Simulation summary

Janus SnSSe (P3m1), sheet, 4 layers / r2SCAN+rVV10 (remark: doubtful) / VBM depth below vacuum 5.85 eV
ordered Al0.5In0.5Te0.5Se0.5, 2D sheet / HSE06 hybrid DFT (remark: doubtful) / VBM depth below vacuum 5.73 eV
α-germanium monoselenide, 2D sheet, 3 monolayers / rev-vdW-DF2 / VBM depth below vacuum 4.72 eV; vs lab value: GeSe (orthorhombic (GeS-type, Pnma)): ionisation energy 5.47 eV (photoemission)
NbIr2BiS8, neutral S vacancy defect (VS) (site 5 of 8) in a sheet, cell size N_atoms = 36 / DFT (PBEsol) (remark: doubtful) / VBM depth below vacuum 5.68 eV
(100) tetragonal ordered Sc0.75Al0.25N surface (#139), 6.6 Å slab / DFT (PBEsol) / VBM depth below vacuum 3.66 eV
(11-20) rhombohedral ordered Sn0.5Ge0.25Si0.25 surface (#160), hydrogen-terminated film, 6.4 Å thick / HSE06 hybrid DFT / VBM depth below vacuum 5.07 eV
ordered Sn0.5Ge0.5O, 2D sheet / HSE06 hybrid DFT / VBM depth below vacuum 6.08 eV
rhombohedral WSTe (#160), 2D sheet, layer number N = 1 / r2SCAN meta-GGA (remark: doubtful) / VBM depth below vacuum 5.94 eV
(100) double perovskite strontium magnesium tungstate surface (#87), 11.3 Å slab / r2SCAN meta-GGA / VBM depth below vacuum 5.56 eV
(11-20) trigonal Al2GaSb3 surface (#156), 6.6 Å slab / DFT (PBE) / VBM depth below vacuum 4.80 eV
rhombohedral Zn2PBr (#160), 2D sheet, 2 monolayers / revPBE+D3(BJ) (remark: doubtful) / VBM depth below vacuum 4.08 eV
thortveitite (scandium disilicate) (#12), (110) face, 15.2 Å slab / DFT (PBE) / VBM depth below vacuum 7.30 eV
ordered W0.5Mo0.5Te2, 2D sheet / HSE06 hybrid DFT / VBM depth below vacuum 5.10 eV
aluminum monosulfide, Cd-for-Al substitution (CdAl) in a sheet, 1-in-18 replacement / HSE06 hybrid DFT (remark: doubtful) / VBM depth below vacuum 6.64 eV
(11-20) trigonal ordered Sn0.5Ge0.5 surface (#156), hydrogen-terminated film, 4.3 Å thick / PBEsol+D3(BJ) / VBM depth below vacuum 4.92 eV
CdMgO2 (R-3m), (10-10) surface, 3.6 Å film / HSE03 / VBM depth below vacuum 5.50 eV